Computed values

aluminium nitride (P42/mnm, no. 136), ε_[110] = -1.5%, uniaxial by DD-RSH-CAM -> theoretical smallest valence-to-conduction band gap at the same k-point 6.088 eV [measured: AlN (F-43m): smallest direct gap 5.93 eV (film, spectroscopic ellipsometry)]